First-principles data

HSE06 run on PTe in I4/mmm finished: E_f = 0.33 eV per atom
r2SCAN run on monoclinic SnMgLi₂Se₂Te₂ in C2, No. 5 finished: E_f = -0.94 eV per atom
PBEsol run on HfNi4Al3 in P4/mmm finished: E_f = -0.61 eV per atom
HSE06 run on BaCaMg2Au4Sn2 in C222 finished: E_f = -0.59 eV per atom
r2SCAN+D3(BJ) run on monoclinic CdNbBr₄ in C2/m, No. 12 finished: E_f = -0.95 eV per atom
r2SCAN run on rhombohedral Ta₂VN₃ in R32, No. 155 finished: E_f = -1.32 eV per atom
HSE06 run on Hf3SnH in Pm-3m finished: E_f = -0.34 eV per atom
MS-B86bl run on tetragonal AgTi₂ in I4/mmm, No. 139 finished: E_f = -0.10 eV per atom; vs lab value: formation enthalpy = -6.901 kJ/mol (powder, direct synthesis calorimetry)
r2SCAN run on rhombohedral ordered In₀.₅Ga₁.₅NAs in R3m, No. 160 finished: E_f = -0.01 eV per atom
r2SCAN run on tetragonal BaSiCl₄F₂ in I4/mmm, No. 139 finished: E_f = -2.40 eV per atom
PET-OMat-S (machine-learned potential) run on monoclinic Sn₂CdPbSe₄ in C2/m, No. 12 finished: E_f = -0.47 eV per atom
r2SCAN run on AgZn2BO4 in I-42m finished: E_f = -1.63 eV per atom
LDA run on monoclinic VZrSe₄ in C2/m, No. 12 (remark: doubtful: it includes the strain energy of another functional's geometry) finished: E_f = -0.99 eV per atom
AM05 run on rhombohedral Al₃PtTa₂ in R-3m, No. 166 (remark: doubtful: it includes the strain energy of another functional's geometry) finished: E_f = -0.59 eV per atom
PET-OMat-S (machine-learned potential) run on rhombohedral AlIn₆Sb₇ in R3m, No. 160 finished: E_f = -0.11 eV per atom
r2SCAN+D4 run on In2Al3N2Sb3 in R3m finished: E_f = 0.05 eV per atom
r2SCAN run on orthorhombic ordered CsPbI₁.₅ClBr₀.₅ in Amm2, No. 38 finished: E_f = -1.52 eV per atom
LDA run on trigonal Al₂GaPN₂ in P3m1, No. 156 finished: E_f = -0.73 eV per atom
LDA run on rhombohedral ordered In₀.₂Al₀.₈P₀.₄As₀.₆ in R3m, No. 160 (remark: doubtful: it includes the strain energy of another functional's geometry) finished: E_f = -0.43 eV per atom
rev-vdW-DF2 run on cubic VSi in P2₁3, No. 198 finished: E_f = -0.39 eV per atom
SevenNet-0 (machine-learned potential) run on rhombohedral ordered Ga₀.₂Al₀.₈Sb₀.₆As₀.₄ in R3m, No. 160 finished: E_f = -0.26 eV per atom
PET-OMat-S+D3(BJ) (machine-learned potential) run on cubic OsTaLiSi in F-43m, No. 216 finished: E_f = -0.55 eV per atom
vdW-DF2 run on tetragonal Y₂SiAlC in P4/mmm, No. 123 finished: E_f = -0.44 eV per atom
HSE06 run on Ti2V2CN3 in Cmmm finished: E_f = -1.32 eV per atom